Computed values

ScV2N2Br (No. 187), +4.5% strain applied along the [1-100] axis | r²SCAN+rVV10 | volume 13.4 Å³/atom
epsilon-Cu3Sn (No. 59) | DFT (PBE) | volume 14.7 Å³/atom; vs measured: volume = 14.05 Å³/atom (diffraction)